Computed values

Calculations on ordered In0.75Al0.25As (P-43m) with r2SCAN+rVV10 yield a volumetric mass density of 5.23 g cm⁻³, a formation energy with respect to competing phases of 8 meV per atom and a crystal binding energy relative to isolated atoms of 3.41 eV per atom.
With DFT (r2SCAN), we obtain for Ag4CdIn (F-43m) a net spin moment of 0.00 μB per atom.
With r2SCAN, with HSE06's ε∞, we obtain for Ag2MnGeS4 (I-4) a highest phonon frequency at Γ with the non-analytical term correction of 401 cm⁻¹.
With DFT (r2SCAN), we obtain for V12CoGa3 (Pmmm) a volumetric mass density of 6.94 g cm⁻³, a formation energy with respect to competing phases of 36 meV per atom, a crystal binding energy relative to isolated atoms of 4.54 eV per atom and a DOS(EF) of 1.07 per eV per atom.
With linear response in r2SCAN, we obtain for ZrTi2N (Cmmm) a λe-ph of 0.23.
Experiment gives HfV2 (Fd-3m) a bulk modulus of 117 GPa (sound velocity). With DFT (PBEsol), we obtain for C15 HfV2 a B0 of 156 GPa.
Calculations on Sm(OH)2Cl (Pnma) with HSE06+D3 (remark: 4f levels left out) yield a computed band gap of 6.22 eV.
With r2SCAN+rVV10, we obtain for RbYTe2 (P63/mmc) a shear elastic modulus of 19 GPa and a Young's modulus of 47 GPa.
Calculations on ordered Mg0.5Hg0.5Se0.5S0.5 (P3m1) with DFT (r2SCAN) yield a volumetric mass density of 5.36 g cm⁻³, a formation energy with respect to competing phases of 77 meV per atom and a crystal binding energy relative to isolated atoms of 2.81 eV per atom.
Calculations on MgZn2Se3 (Cc) with HSE06 with spin-orbit coupling where it matters, over all directions yield an effective mass of electrons of 0.17 m₀.
Calculations on CrP2O7 (P21/c) with r2SCAN+U yield a B0 of 84 GPa.
Calculations on the (101) surface of Y2Ni3Si5 (Ibam) (no spin) with DFT (r2SCAN) yield a specific surface energy of 1.48 J m-2.
With r2SCAN with the gap of HSE06, with independent particles, we obtain for Ca3IrO6 (R-3) a film k at 248 nm of 0.04 and a real part of the film's complex refractive index at 248 nm of 1.60.
Calculations on Bi24V2O41 (P222) with DFT (r2SCAN) yield a computed band gap of 2.15 eV.
Calculations on Ca2In2S5 (P-3m1) with r2SCAN+rVV10 yield a shear elastic modulus of 17 GPa and a Young's modulus of 46 GPa.
Calculations on barium bismuth tantalate (I4/mmm) with hybrid DFT (HSE06) (remark: with spin-orbit coupling) yield a formation energy with respect to competing phases of 47 meV per atom.
With derived from HSE06, and from the Bethe-Salpeter equation (on r2SCAN's bands, from G0W0's gap), with any spin-orbit correction, we obtain for SnO(SeO4) (C2/c) (gap: G0W0) an E_opt (lowest bright exciton, with any SOC correction) of 4.38 eV.
With DFT (r2SCAN), we obtain for chalcopyrite silver aluminium telluride a ΔEf of -0.44 eV per atom.
Calculations on AgCdAlTe3 (Cm) with r2SCAN+rVV10 yield a volumetric mass density of 5.49 g cm⁻³, a formation energy with respect to competing phases of 19 meV per atom and a crystal binding energy relative to isolated atoms of 3.03 eV per atom.
As measured, Cs2Te (Pnma) has a formation enthalpy of -361.42 kJ/mol (solution calorimetry). Calculations on Cs2Te (Pnma) with optB86b-vdW yield a ΔEf of -1.10 eV per atom.
Calculations on barium ditelluride (I4/mcm) with DFT (r2SCAN) yield a shear elastic modulus of 17 GPa and a Young's modulus of 43 GPa.
With DFT (r2SCAN), we obtain for Gd3GaS6 (Cmc2_1) (remark: without LO-TO splitting) an ω_max(Γ) of 368 cm⁻¹.
Calculations on Sr4TlSn3 (Pmm2) with DFT (r2SCAN) yield a transport spin polarisation Pt (negative for minority spin) of 0.00 %, a min. plasma freq. over all directions of 0.68 eV, a ħω_p (largest principal component) of 3.13 eV, a bulk resistivity times mean free path, ρ0λ of 55.5 10⁻¹⁶ Ω m², a minimum ρλ over the transport axes of 27.8 10⁻¹⁶ Ω m² and a resistivity × electron MFP, worst axis of 355.9 10⁻¹⁶ Ω m².
With PBEsol, with the gap widened to HSE06's, we obtain for CaSc2Se4 (Fd-3m) an ε∞ (scissor-corrected to the HSE06 gap) of 5.8 and a static dielectric constant with the band gap corrected to the HSE06 value of 17.0.
Calculations on CaY2Ge4O12 (Cmme) with DD-r2SCANH with spin-orbit coupling yield a lowest direct band-to-band transition energy minus band gap in DD-r2SCANH of 0.00 eV.
Calculations on Gd4O4Se3 (Amm2) with hybrid DFT (HSE06) (remark: without scattering by spins) yield a κph(300 K) along a from HSE06 Boltzmann transport calculations of 5.18 W/(m·K), a κph,b (300 K, HSE06 BTE) of 6.10 W/(m·K), a lattice thermal cond. κ_latt ∥ c (T = 300 K, HSE06, Boltzmann eq.) of 2.09 W/(m·K), an orientation-averaged phonon thermal conductivity at 300 K excluding phonon-isotope scattering (BTE with the HSE06 hybrid functional) of 4.52 W/(m·K) and a maximum directional lattice thermal conductivity κ_lat at T = 300 K (BTE with HSE06 force constants) of 6.10 W/(m·K).
With DFT (r2SCAN), we obtain for ZnSnAsP (I212121) an electron-phonon coupling strength calculated with r2SCAN at a hole concentration of 0.1 per atom of 0.29, an Allen–Dynes log-average phonon frequency (0.1 holes/atom, r2SCAN) of 14.3 meV, an anisotropic Tc at a doping of 0.1 holes per atom (r2SCAN) of 0.0 K and a r2SCAN Tc for p-type doping of 0.1 holes per atom of 0.0 K.
Calculations on Ba6In2O (P21/c) with Boltzmann equation in r2SCAN yield a r2SCAN BTE coherent share of κ_lat at 300 K of 42.98 % and a r2SCAN average phonon linewidth-to-frequency ratio at 300 K of 7.7 %.
Calculations on ordered Mg0.75Zn0.25Te (P-43m) (gap: G0W0, wavelength: 365, period: 100, width: 30, height: 150) with Meep, on r2SCAN+rVV10 with the gap of G0W0@r2SCAN yield an extinction ratio of the wire grid at 365 nm of 0.8 dB and a wire grid polarizer transmission (365 nm) of 96 %.
Calculations on BiNiO(AsO4) (P-1) with r2SCAN+U yield a computed smallest direct gap of 3.62 eV.
Calculations on CdSnBiSb (R3m) with r2SCAN+rVV10 yield a B0 of 40 GPa.
With r2SCAN+rVV10, we obtain for Ba(OH)2 (P21/c) a net spin moment of 0.00 μB per atom.